yttrium orthoaluminate (R-3c)
functional: r2SCAN meta-GGA
calculated VBM–CBM gap: 5.7 eV

cubic BaZrO3 (Pm-3m), at 12 GPa
functional: DFT (PBE)
calculated VBM–CBM gap: 3.3 eV
lab value: BaZrO3 (cubic perovskite, Pm-3m) at ambient pressure: band gap 4.8 eV (powder, UV-visible spectroscopy)